First-principles data

formula	symmetry	functional	calculated Eg^dir [eV]	experiment
LiBO2	P21/c	HSE06@PBE	7.449	optical gap = 7.56 eV (vacuum-UV transmission cutoff)